Simulation summary

* trigonal VSn3Se8 in P-3m1, no. 164: vdW-DF-cx magnetic moment 0.10 μB/atom
* cubic plutonium antimonide in Fm-3m, no. 225: mBEEF magnetic moment 2.51 μB/atom [measured: net moment = 0.335 μB/atom (by magnetisation measurements)]
* cubic Ni7Ag in Fm-3m, no. 225, fixed Cu7Ag cell: r²SCAN+rVV10 magnetic moment 0.64 μB/atom
* trigonal PdRu6Sn4 in P3m1, no. 156: vdW-DF2 magnetic moment 0.23 μB/atom
* tetragonal Ta2MnPd9 in I4/mmm, no. 139, uniaxially strained by +2.4% along [100], zero transverse strain: r2SCAN meta-GGA (remark: not the ground state) magnetic moment 0.42 μB/atom
* monoclinic K4NiO4 in C2/m, no. 12, ferromagnetic configuration: r2SCAN meta-GGA magnetic moment 0.22 μB/atom
* monoclinic Ti3Se4 in C2/m, no. 12, uniaxially strained by +0.75% along [001]: GGA-PBEsol magnetic moment 0.00 μB/atom
* cubic Laves phase TaCo2: OFR2 magnetic moment 0.22 μB/atom
* Np3Se4 in I-43d: MVS magnetic moment 1.85 μB/atom
* cubic Co2AlSi in Fm-3m, no. 225, ferromagnetic configuration: OFR2 magnetic moment 0.30 μB/atom
* Co2Ir3NiAl6 in Pm, on the lattice of Co2Cu3NiAl6: r2SCAN meta-GGA magnetic moment 0.12 μB/atom
* monoclinic Na2AlVO4 in P2/m, no. 10: r2SCAN meta-GGA (remark: not the ground state) magnetic moment 0.00 μB/atom
* rhombohedral BaSrLa2CoTe2O12 in R3, no. 146: HSE06 hybrid DFT magnetic moment 0.16 μB/atom
* tetragonal MgFeO2 in P4/mmm, no. 123: PBEsol+SOC magnetic moment 1.00 μB/atom
* monoclinic RhMnNi2Se8 in C2/m, no. 12: rVV10 (remark: not the ground state) magnetic moment 0.22 μB/atom
* orthorhombic CaFeSi2 in Cmcm, no. 63, pressure: 7.5 GPa: r2SCAN meta-GGA magnetic moment 0.00 μB/atom